{"formula": "hexagonal graphite (carbon)", "case": "N_C center (site 1 of 2), 1 in 36", "xc": "rev-vdW-DF2", "unit-cell parameter a [Å]": 2.461, "unit-cell edge length c [Å]": 6.591, "mean dopant–neighbour distance over the 3 closest atoms [Å]": 1.412, "volume change per atom [%]": -0.254}
{"formula": "CoAuSi4", "sg": "R-3m", "xc": "PET-OMat-S (machine-learned potential)", "B_0 [GPa]": 135}
{"formula": "high-temperature barium germanate", "case": "(001) face, 6.4 Å film", "xc": "LAK", "IP [eV]": 5.51}
{"formula": "MgSn3O4", "sg": "Amm2", "case": "free-standing 2D crystal, 1 layer", "xc": "MACE-MPA-0+D3(BJ) (machine-learned potential)", "cleaving energy [J m-2]": 0.56}
{"formula": "TaNbAl6", "sg": "P4/mmm", "xc": "DFT-PBEsol", "density of electronic states g(E) within roughly 0.4 eV on either side of the Fermi level [states/eV per atom]": 0.162}
{"formula": "In2SeS", "sg": "R3m", "case": "sheet, 2 layers", "xc": "LDA (VWN)", "computed energy gap [eV]": 0.98}
{"formula": "ZrSnSe2Te2", "sg": "P2/m", "case": "free-standing 2D crystal, 2 layers", "xc": "PBE+D3(BJ)", "WF [eV]": 5.40}
{"formula": "tin nitride (Sn3N4)", "sg": "P31c", "case": "C_N center (site 4 of 4), 1 in 16", "xc": "DFT-PBEsol", "net spin magnetic moment per cell [Bohr magnetons]": 1, "maximum site-projected spin moment [Bohr magnetons]": 0.504}
{"formula": "MgCd2Te2S", "sg": "Imm2", "xc": "LAK", "computed energy gap [eV]": 1.69}
{"formula": "Na3Cu2F5", "sg": "I4/mmm", "case": "(110) surface, 7.1 Å film", "xc": "PET-MAD-S 1.6 (machine-learned potential)", "surface energy σ [J m-2]": 0.32}
{"formula": "In3Ga4AlP8", "sg": "Pm", "case": "P_In⁰ center (site 2 of 3), 32-atom cell", "xc": "HSE03", "computed widest band gap in the vicinity of the Fermi level [eV]": 0.869, "computed occupied-unoccupied gap [eV]": 0.869}
{"formula": "Hf2ZrGeSi2N8", "sg": "C2", "xc": "DFT-PBEsol", "volume per atom [A^3/atom]": 11.9}
{"formula": "dichromium carbide (Cr2C)", "sg": "P-3m1", "xc": "SevenNet-l3i5 (machine-learned potential)", "ΔH_f [eV atom⁻¹]": -0.14}
{"formula": "indium (In)", "sg": "P63/mmc", "xc": "r2SCAN+rVV10", "volume per atom [A^3/atom]": 25.8, "lab value": "In (I4/mmm): volume = 25.49 Å³/atom (diffraction)"}
{"formula": "Na4CuPdF8", "sg": "P-1", "xc": "vdW-DF-C09", "remark": "doubtful: the cell and its end members may not have kept one structure", "ΔH_mix relative to Na2CuF4 (P21/c) and Na2PdF4 (P21/c) [meV/atom]": 12.69}
{"formula": "GaAlN2", "sg": "R3m", "case": "(11-20) face, 4.7 Å film", "xc": "DFT (LDA)", "IP [eV]": 5.54}
{"formula": "wurtzite HgSe", "sg": "P63mc", "case": "(11-20) surface, 4.4 Å film", "xc": "DFT (r2SCAN)", "electron affinity [eV]": 4.01}
{"formula": "GeSiO4", "sg": "Pmn21", "xc": "HSE06@PBE", "computed smallest direct gap [eV]": 4.853}
{"formula": "HfO2", "sg": "P42/nmc", "case": "(100) surface, 5.3 Å film", "xc": "revPBE", "electron affinity [eV]": 1.91, "lab value": "HfO2 (phase not stated): electron affinity = 2.7 eV"}
{"formula": "FeNiP4", "sg": "P2/m", "case": "(110) face, 10.0 Å film", "xc": "DFT (r2SCAN)", "remark": "doubtful", "density of electronic states g(E) within roughly 0.2 eV on either side of the Fermi level [states/eV per atom]": 0.221}
{"formula": "AuSn2", "sg": "Fm-3m", "case": "(111) face, 11.6 Å film", "xc": "DFT-PBEsol", "average distance from each atom to its closest neighbor [Å]": 2.860, "slab thickness d between the centres of the outermost atoms [Å]": 9.474, "shortest nearest-neighbor distance [Å]": 2.839}
{"formula": "HfNbCN", "sg": "R3m", "case": "Hf_Nb⁰ center, 28-atom cell, from the pure elements", "xc": "r2SCAN+SOC", "remark": "doubtful: it includes the strain energy of another functional's geometry", "energy of formation [eV]": -1.31}
{"formula": "AgAl3", "sg": "C2/m", "case": "(001) face, 9.6 Å film", "xc": "DFT-PBEsol", "surface energy σ [J m-2]": 1.04}
{"formula": "rock-salt LaP", "sg": "Fm-3m", "case": "Ba substituting for La, 1 in 16", "xc": "DFT-PBEsol", "remark": "doubtful", "density of electronic states g(E) within roughly 0.4 eV on either side of the Fermi level [states/eV per atom]": 0.242}
{"formula": "Ga5P2As3", "sg": "Cm", "xc": "DFT-PBEsol", "unit-cell parameter a [Å]": 13.05, "b-axis length [Å]": 3.939, "unit-cell edge length c [Å]": 9.647, "density [g/cm³]": 4.887, "average distance from each atom to its closest neighbor [Å]": 2.392, "β (conventional cell) [°]": 119.5}
{"formula": "Cs2Pb2BrCl5", "sg": "I4/mmm", "xc": "DFT-PBEsol", "harmonic average of the effective mass of holes over crystal directions [mₑ]": 0.169}
{"formula": "D022 zirconium trialuminide", "case": "Al_Zr⁰ center, 36-atom cell", "xc": "DFT-PBE", "mean outward relaxation of the nearest neighbours around the defect [Å]": 0.002, "maximum displacement of a host atom from its unrelaxed position [Å]": 0.036}
{"formula": "rutile tin dioxide", "sg": "P42/mnm", "case": "(001) face, 6.5 Å film", "xc": "HSE06@PBE", "computed energy gap [eV]": 2.21, "lab value": "bulk SnO2 (P42/mnm): band gap = 3.6 eV (300 K, optical)"}
{"formula": "2H-tin disulfide", "sg": "P-3m1", "case": "free-standing 2D crystal, 5 layers", "xc": "HSEsol", "computed energy gap [eV]": 2.10, "lab value": "SnS2 (P-3m1): band gap = 2.27 eV (monolayer)"}
{"formula": "CdZrN2", "sg": "R-3m", "case": "neutral Cd-on-Zr antisite, 28-atom cell, from the pure elements", "xc": "MACE-MPA-0 (machine-learned potential)", "energy of formation [eV]": 5.77}
{"formula": "tetragonal zirconium oxysulfide", "case": "(100) face, 9.0 Å film", "xc": "DFT-PBE", "electron affinity [eV]": 4.35}
{"formula": "Sn3GeSi2N8", "sg": "Imm2", "xc": "DFT-PBEsol", "unit-cell parameter a [Å]": 5.978, "b-axis length [Å]": 6.068, "unit-cell edge length c [Å]": 8.490}